DFT results

Q: What does r²SCAN give for La₇Ni₃ (P6₃mc, No. 186)?
A: The V/N is 28.4 Å3/atom.
In experiments on it, the volume is 28.83 Å³/atom (diffraction).